Na2InI3 (Immm) | HSE | calculated bandgap energy: 2.9 eV
HfNiSi₂ (No. 129) | r²SCAN | D(E) averaged from about 0.2 eV below to about 0.2 eV above EF: 0.555 states/eV per atom
Sn₄PbGeS₂Te₄ (No. 8) | PET-OMat-S (machine-learned potential) | G_VRH: 14.64 GPa | E_VRH: 37.12 GPa | highest zone-center phonon frequency of the computed cell: 225.7 cm⁻¹ | ν (Hill average): 0.268 | longitudinal wave velocity of the polycrystalline aggregate: 2.766 km s⁻¹ | vt (polycrystal): 1.557 km s⁻¹
Cd4HgTe5 (I-4m2) | GGA-PBEsol | calculated lowest direct band-gap energy E_dir: 0.314 eV [expt.: Cd4HgTe5 (alloy, F-43m): band gap = 1.05 eV (300 K, optical transmission)]
TaV3Pt4 (I4/mmm) | RPA@r²SCAN | formation energy: -0.6 eV per atom
Sn₃S₄Se₂ (No. 12) | HSE06+D3(BJ) | calculated lowest direct band-gap energy E_dir: 1.885 eV | G_VRH: 25.80 GPa | E_VRH: 64.02 GPa | ν (Hill average): 0.241
MgZnSe₂ (No. 166), -2.4% biaxial strain in the (10-10) plane | GGA-PBEsol | total energy per atom referenced to zero strain: 10.62 meV/atom | average in-plane stress (tensile positive): -3.603 GPa
cubic SrF₂ (No. 225), +4.5% shear strain between [001] and [110] | GGA-PBEsol (remark: without LO-TO splitting) | highest-frequency Γ mode without LO–TO splitting: 292 cm⁻¹ [expt.: unstrained SrF2 (fluorite, Fm-3m): highest zone-centre phonon = 383 cm⁻¹ (300 K)]
CdInAlSe₄ (No. 82) | r²SCAN | mass per unit volume: 4.826 g/cm3 | average nearest-neighbor distance ⟨dNN⟩: 2.467 Å | lattice parameter along the a axis: 5.985 Å | c-axis lattice parameter: 10.95 Å | average distance from the Cd site to its 4 nearest neighbors: 2.661 Å
Cs₂SnHgBr₆ (No. 148), +3.6% biaxial strain in the (0001) plane, other dimensions held | HSE | calculated lowest direct band-gap energy E_dir: 1.762 eV | total energy per atom referenced to zero strain: 15.01 meV/atom | average in-plane stress (tensile positive): 1.599 GPa
corundum-type V₂O₃, +1.6% uniaxial strain along [0001] | r²SCAN | D(E) averaged from about 0.2 eV below to about 0.2 eV above EF: 0.489 states/eV per atom | max. atomic spin moment ms: 1.660 Bohr magnetons | total energy per atom referenced to zero strain: 1.732 meV/atom | uniaxial stress σ (positive in tension): 3.746 GPa [expt.: unstrained V2O3 (R-3c): ordered moment = 1.2 μB (for V)]
HfAg3S4 (P-43m) | PET-OMat-S (machine-learned potential) | B0: 22 GPa